compound  space group  method  volume [Å³/atom]  measured
AgZn₂GaS₄  #121  DFT-r2SCAN  20.5  -
Y3Al2Sn2  Immm  r²SCAN+rVV10  25.1  -
Pd₄Pt₅  #139  r²SCAN+rVV10  14.9  -
Hf₂CN  #166  optB86b-vdW  12.0  -
Ru2Zn3Sn2  Pnma  r²SCAN+rVV10  16.5  volume = 16.77 Å³/atom (293 K, diffraction)
Ba(BrO₃)₂  #43  DFT-r2SCAN  18.1  Ba(BrO3)2 (C2/c): volume = 17.99 Å³/atom (diffraction)
Ba₄Mg  #139  DFT-PBEsol  51.0  -
BaGa₂GeSe₆  #1  r²SCANh  27.2  -
La3NS3  Pnma  DFT-HSE06  24.2  -
Rb₃DyNb₂O₈  #164  DFT-r2SCAN  18.7  -
CaBi₂Ta₂O₉  #36  r²SCAN+rVV10  13.1  volume = 13.21 Å³/atom (diffraction)
FeCoAl₂  #123  DFT-PBEsol  11.3  -
AsSe₂  #5  r²SCANh  29.2  -
ThCu₂P₂  #164  DFT-HSE06  18.2  volume = 18.18 Å³/atom (diffraction)
Er₄BSe₃  #65  DFT-r2SCAN  22.1  -
Ga₃Ge  #225  DFT-r2SCAN  18.4  -
La₂MoO₆  #121  DFT-HSE06  16.5  volume = 14.85 Å³/atom (diffraction)
Cs₂PtC₂  #164  DFT-r2SCAN  29.8  volume = 28.71 Å³/atom (diffraction)
Zn2SnGeN4  Pmn21  DFT-HSE06  12.3  -
Sc₂RuCd  #123  DFT-r2SCAN  19.2  -
YMnIr  #74  DFT-r2SCAN  17.9  -
Ca₃YSe₄  #65  r²SCAN+rVV10  25.0  -
Ho₄RhIn  #216  DFT-r2SCAN  25.8  -
BaBe₃O₄  #190  DFT-r2SCAN  10.8  -
Ba₂Co(SO₃)₃  #2  r²SCAN+U  15.8  -
Sr₃TeO₆  #14  DFT-r2SCAN  14.9  Sr3TeO6 (P-1): volume = 14.36 Å³/atom (296 K, diffraction)
W3Ge4  I4/mmm  DFT-r2SCAN  15.1  -
TlTbCl₄  #15  r²SCAN+rVV10  32.4  -
ScNi8P2  C2/m  DFT-r2SCAN  11.6  -
NaMn₂Cl₆  #12  DFT-r2SCAN  23.6  -
Ca2SeBr2  P-3m1  HSE06+D3  28.5  -
Ca₃Al₂Si₂  #71  DFT-r2SCAN  24.5  volume = 23.85 Å³/atom (diffraction)